LAK predicts that MgSc2N (space group P6_3/mmc, #194) (remark: doubtful: it includes the strain energy of another functional's geometry) has a formation energy from the elements of -1.0 eV atom⁻¹.

MACE-MPA-0 (machine-learned potential) predicts that TiPtSi (space group F-43m, #216) (at 6 GPa) has an average volume per atom of 17 Å^3/atom.

LDA+U predicts that Cs2CoCl4F2 (space group I4/mmm, #139) has a net magnetization of 0.4 μB per atom.

In experiments on GeO2 (P3121), the band gap is 6.6 eV (hexagonal, quartz type). GW (G0W0 from r²SCAN) predicts that hexagonal GeO2 has a computed Eg^dir of 6.576 eV.

DFT (PBEsol) predicts that Al3AsSb2 (space group P-4m2, #115) has a computed VBM–CBM gap of 0.7 eV.

As measured, Ta2O5 (Pmmm) has a volume of 12.73 Å³/atom (diffraction). r²SCAN+D3(BJ) predicts that Ta2O5 (space group Pmmn, #59) has an average volume per atom of 14 Å^3/atom.

TM predicts that Si3Ge2Sn (space group I-4m2, #119) has a formation energy from the elements of 0.1 eV atom⁻¹.

HSE06 hybrid DFT gives Cd3AsClI2 (space group Pm) a min. optical phonon freq. at Γ (imag. as negative) of 24.50 1/cm.

MACE-MPA-0 (machine-learned potential) predicts that Pb4SSeTe2 (space group R3m, #160) has a formation energy from the elements of -0.5 eV atom⁻¹.

Experiment gives unstrained InSb (F-43m) a volume of 33.85 Å³/atom (diffraction). PET-OMat-S (machine-learned potential) gives InSb-IV (space group Cmcm, #63) (+2.4% uniaxial deformation along [100]) (remark: doubtful: it relaxed to a cell whose proportions differ from the given one's by over 8%) an average volume per atom of 30 Å^3/atom.

MACE-MPA-0 (machine-learned potential) predicts that Ge2Si (space group P-3m1, #164) has an average volume per atom of 22 Å^3/atom.

GAM gives Pb7Si3C4 (space group R3m) a DOS near EF (about ±0.4 eV) of 0.386 states/eV per atom.

DFT (PBEsol) gives PtSi2 (space group Cmce) (on the lattice of NiSi2) a DOS near EF (about ±0.4 eV) of 0.248 states/eV per atom.

r²SCAN+SOC gives IrPdCuAl (space group F-43m, #216) a DOS near EF (about ±0.2 eV) of 0.372 states/eV per atom.

DFT (PBEsol) predicts that Ti2Pt3Ga (space group P4/mmm, #123) has an average volume per atom of 15 Å^3/atom.

DFT (PBEsol) predicts that SrBaPCl (space group P3m1, #156) has a static dielectric constant κ of 10.

HSE06 hybrid DFT predicts that CoAuSn4 (space group P4/mmm, #123) has a DOS near EF (about ±0.4 eV) of 0.425 states/eV per atom.

r2SCAN meta-GGA predicts that ZrAgAl (space group Amm2, #38) has a DOS near EF (about ±0.4 eV) of 0.608 states/eV per atom.

DFT (PBEsol) predicts that InAlS3 (space group R32, #155) has a conduction-band effective mass of 0.13 m0.

PET-MAD-S 1.6+D3(BJ) (machine-learned potential) gives CsRbAuCl (space group F-43m, #216) a G_Hill of 9.13 GPa, a polycrystalline Young's modulus (Hill) of 22.54 GPa, a single-crystal elastic constant C11 of 30.63 GPa, a single-crystal elastic constant C12 of 5.94 GPa, a single-crystal elastic constant C44 of 7.45 GPa and a Poisson's ratio νH in the Hill approximation of 0.235.

HSE06 hybrid DFT gives cubic BaMoO3 (-3% uniaxial deformation along [111]) an average volume per atom of 13 Å^3/atom.

DFT (PBEsol) gives B4P3Sb (space group Amm2, #38) (+1.5% uniaxial deformation along [001], cell otherwise fixed) a computed VBM–CBM gap of 0.2 eV.

DFT (PBEsol) gives W2Ni (space group I4/mcm, #140) an average volume per atom of 14 Å^3/atom.

r2SCAN meta-GGA predicts that B3PAsSb (space group P3m1) has a min. optical phonon freq. at Γ (imag. as negative) of 107.6 1/cm, an average lattice thermal conductivity at room temperature of 177.2 W/mK, a κL perpendicular to c at room temperature of 215.9 W/mK, a κL along the c axis at room temperature of 99.86 W/mK and a κl,avg (300 K, no isotope scattering) of 206.7 W/mK.

When VN (Fm-3m) is measured, the density is 6.1 g/cm³ (given as specific gravity). r2SCAN meta-GGA predicts that WC-type VN has a lattice parameter a of 2.732 Å, a lattice parameter c of 2.638 Å, a calculated density of 6.326 g/cm³, an average distance from each atom to its closest neighbor of 2.056 Å and an average distance from V to its 6 nearest neighbors of 2.056 Å.

BEEF-vdW gives Fe2CoGe (space group P4/mmm, #123) ((100) plane strained biaxially by -0.5%) an average volume per atom of 12 Å^3/atom.

r2SCAN meta-GGA predicts that ordered ScSi0.5Ge0.5 (space group Pm, #6) has a calculated density of 4.266 g/cm³, an average distance from each atom to its closest neighbor of 2.639 Å, an average distance from Si to its 2 nearest neighbors of 2.514 Å and an average distance from Ge to its 2 nearest neighbors of 2.514 Å.

r2SCAN meta-GGA gives SnSi5C4Ge2 (space group P3m1, #156) a min. optical phonon freq. at Γ (imag. as negative) of 56.03 1/cm.

r2SCAN meta-GGA gives Ta4Mo3 (space group P6/mmm, #191) a DOS near EF (about ±0.4 eV) of 0.772 states/eV per atom and a max. Γ phonon freq. (computed cell) of 318.6 1/cm.

r²SCAN+D3(BJ) gives Ba3SiO5 (space group I4/mcm, #140) (remark: without LO-TO splitting) a highest phonon wavenumber at q = 0 (without LO–TO splitting) of 904 1/cm.

HSE06 hybrid DFT gives ordered Rb0.5Na0.5H (space group Amm2, #38) a computed VBM–CBM gap of 3.2 eV.

DFT (PBEsol) predicts that CuGa2PSe2 (space group I-4m2) has a min. optical phonon freq. at Γ (imag. as negative) of 61.10 1/cm, an average lattice thermal conductivity at room temperature of 10.76 W/mK, a κL perpendicular to c at room temperature of 12.08 W/mK and a κl,avg (300 K, no isotope scattering) of 10.98 W/mK.